Computed values

natisite-type Li2TiSiO5, -0.75% biaxial strain in the (001) plane / DFT (PBEsol) (remark: without LO-TO splitting) / highest phonon wavenumber at q = 0 (without LO–TO splitting): 998 1/cm
europium hafnium phosphide (EuHfP2) [R-3m], at 1.5 GPa / MACE-MPA-0 (machine-learned potential) / average volume per atom: 21.2 Å3/atom
Sr3HfTi2O9 [P4/mmm], -1% biaxial strain in the (100) plane / r2SCAN meta-GGA (remark: doubtful) / hole effective mass (harmonic mean over directions): 1.243 mₑ
sphalerite ZnSe / DFT (PBEsol) / GH: 28.91 GPa / VRH-averaged elastic modulus E: 75.58 GPa / elastic stiffness c11: 89.33 GPa / elastic stiffness c12: 53.37 GPa / elastic stiffness c44: 39.74 GPa; vs experimental value: shear modulus = 29.1 GPa, Young's modulus = 67 GPa (zincblende), C11 = 90 GPa (cubic), C12 = 48.81 GPa (single crystal), C44 = 39.84 GPa (zinc blende)
titanium vanadium oxide (TiVO4) [Cmmm] / DFT (PBE) / near-EF spin polarization: 99.64 % / maximum site-projected spin moment: 0.953 μ_B
Mg2SnSiN4 [C2] / MACE-MPA-0 (machine-learned potential) / average volume per atom: 12.6 Å3/atom
MgSiAs2 [P3m1] / PET-OMAD-S (machine-learned potential) / enthalpy of formation: -0.12 eV atom⁻¹
Y2Fe17C3 [R-3m] / DFT (PBEsol) / average DOS within approximately ±0.4 eV of the Fermi level: 1.014 states/eV per atom / near-EF spin polarization: -11.24 % / maximum site-projected spin moment: 2.416 μ_B
AgNO2 [Imm2], -1.2% uniaxial strain along [100] / rVV10 / theoretical electronic band gap: 1.18 eV
FeB-type YNi [Pnma], +0.75% biaxial strain in the (100) plane / SevenNet-0 (machine-learned potential) / E_strained − E_unstrained: 0.478 meV atom⁻¹ / average in-plane stress (tensile positive): 0.503 GPa
marcasite-type RuAs2 [Pnnm], -0.75% uniaxial strain along [010] / PBE+SOC / average volume per atom: 17.1 Å3/atom; vs experimental value: unstrained RuAs2 (Pnnm): volume = 16.61 Å³/atom (diffraction)
strontium calcium zirconium oxide (SrCaZr2O6) [P4/mmm] / DFT (PBEsol) / average volume per atom: 14.0 Å3/atom
Fe7Pd intermetallic [Cmmm], +2% uniaxial strain along [100] / DFT (PBE) / lattice constant a: 2.964 Å / unit-cell parameter b: 4.133 Å / cell length c: 16.10 Å / calculated density: 8.373 g/cc / mean distance to the closest neighbouring atom: 2.465 Å / min. Pd–1NN distance: 2.543 Å
rutile SnO2 [P42/mnm] / GW (G0W0@PBE) / theoretical electronic band gap: 1.81 eV; vs experimental value: band gap = 3.6 eV (n-type)
aluminum gallium nitride (Al5GaN6) [P31m] / DFT (PBE) / bulk modulus B: 190 GPa
CrPS4, two-dimensional crystal, +1% biaxial strain in its plane / DFT (PBEsol) / ionization energy: 5.71 eV
Cd2SSe [P3m1] / HSE03 / theoretical smallest valence-to-conduction band gap at the same k-point: 1.444 eV
Cd7S3Se2Te2 [Imm2] / DFT (PBE) / lattice constant a: 4.390 Å / unit-cell parameter b: 30.82 Å / cell length c: 6.178 Å / calculated density: 5.149 g/cc / mean distance to the closest neighbouring atom: 2.641 Å
magnesium zinc oxide (MgZn2O3) [P-3m1], +3% biaxial strain in the (0001) plane / DFT (PBEsol) / lowest zone-center optical phonon frequency (negative if imaginary): 109.3 1/cm / one-third of the trace of the high-frequency dielectric tensor: 4.628
wurtzite CdSe / MS2 / bulk modulus B: 51 GPa; vs experimental value: bulk modulus = 54 GPa (polycrystal, 298 K)
Ca3TiCAs2 [P-6m2], at 1 GPa / DFT (PBEsol) (remark: not the ground state) / magnetization M: 0.17 Bohr magnetons per atom
Hf2ZrGeO8 [P2/m] / HSE06@PBE / theoretical smallest valence-to-conduction band gap at the same k-point: 4.413 eV
indium gallium aluminum arsenide (InGa2Al3As6) [P31m] / DFT (PBE) (remark: without LO-TO splitting) / highest phonon wavenumber at q = 0 (without LO–TO splitting): 339 1/cm
gallium aluminum arsenide (GaAl3As4) [Cm], Cm order with 46% unlike pairs / DFT (PBE) (remark: doubtful: it includes the strain energy of another functional's geometry) / total energy with respect to the Cm configuration with 42% unlike-atom pairs: 0.122 meV atom⁻¹